When CaGaI$_3$ (C2/m) is calculated with r2SCAN meta-GGA, the calculated largest eigenvalue gap in the neighborhood of the Fermi level is 3.362 eV and the calculated highest occupied to lowest unoccupied eigenvalue gap is 3.362 eV.

When the (110) surface plane of Ta$_3$WMo$_2$ (P4/mmm) (9.0 Å film) is calculated with r2SCAN meta-GGA, the work function Φ is 4.72 eV.

When the neutral O vacancy ($\mathrm{V_{O}}$) (5-fold site) in Ca$_6$InO$_8$ (Fm$\bar{3}$m) (30-atom cell, from the pure elements) is calculated with HSE06 hybrid DFT (remark: doubtful: it includes the strain energy of another functional's geometry), the formation energy E$_f$ is -0.69 eV.

We ran HSE06 hybrid DFT on the (100) surface plane of Nb$_2$MoGa$_2$ (P4/mbm) (6.7 Å film) and found that its calculated energy gap is 0.00 eV.

We ran HSEsol on Pd$_2$CuIn$_3$ (P4/mmm) and found that its calculated energy gap is 0.00 eV.

We ran MS-B86bl on Ge replacing Al ($\mathrm{Ge_{Al}}$) (10-fold site) in PdAl$_2$ (Pnma) (1 in 16) (remark: doubtful: it includes the strain energy of another functional's geometry) and found that its substitution energy is 0.78 eV.

When the (110) surface plane of TbPtSb (F$\bar{4}$3m) (4.6 Å film) is calculated with DFT (PBEsol), the net magnetization is 1.98 μ_B/atom.

We ran rMS-RPBEl on the (11$\bar{2}$0) surface plane of RbCrF$_6$ (R$\bar{3}$) (3.8 Å film) (remark: doubtful: it includes the strain energy of another functional's geometry) and found that its surface formation energy is 0.00 J/m².

When Co substituting for Mn (3-fold site) in Mn23C6 (Fm-3m) (1 in 23) is calculated with DFT (PBEsol) (remark: doubtful), the D(E) averaged from about 0.4 eV below to about 0.4 eV above E$_F$ is 1.133 states/eV per atom, the spin polarization P close to the Fermi level is 5.36 %, the net magnetic moment of the simulation cell (spin only) is 8.404 Bohr magnetons and the maximum site-projected spin moment is 1.812 Bohr magnetons.

We ran HSE12 on Ta substituting for Mo in V7Mo (R-3m) (1 in 4) (remark: doubtful: it relaxed to a cell whose proportions differ from the given one's by over 8%) and found that its D(E) averaged from about 0.4 eV below to about 0.4 eV above E$_F$ is 0.820 states/eV per atom.

When the (001) surface plane of Ag$_2$TeO$_3$ (P2$_1$/c) (10.8 Å film) is calculated with MS1, the conduction band minimum below the vacuum level is 3.23 eV.

When the (010) surface plane of Cd$_2$HgO$_3$ (Imm2) (5.4 Å film) is calculated with DFT-LDA, the valence band maximum below the vacuum level is 5.82 eV.

We ran SG4 on the (010) surface plane of Sr$_2$YSbO$_6$ (P2$_1$/c) (11.7 Å film) (remark: doubtful: it includes the strain energy of another functional's geometry) and found that its surface formation energy is 1.26 J/m².

We ran HSE06 hybrid DFT on InGa$_2$B$_2$Sb$_5$ (R3m) (remark: doubtful) and found that its calculated energy gap is 0.20 eV.

When a neutral Ir vacancy in TaIrCoAl (R3m) (32-atom cell, from the pure elements) is calculated with rev-vdW-DF2 (remark: doubtful: it includes the strain energy of another functional's geometry), the formation energy E$_f$ is 2.57 eV.

When wolframite-type ScNbO4 (P2/c) is calculated with HISS, the calculated largest eigenvalue gap in the neighborhood of the Fermi level is 6.052 eV and the calculated highest occupied to lowest unoccupied eigenvalue gap is 6.052 eV. As measured, it has a band gap of 4.8 eV (monoclinic wolframite-type, powder, UV-vis diffuse reflectance).